Benchmark for DyMnGe (Pnma)

Volume: calculated: DFT (r2SCAN) 19.74 Å³/atom; DFT (PBE) 19.29 Å³/atom | lab: 19.43 Å³/atom (diffraction)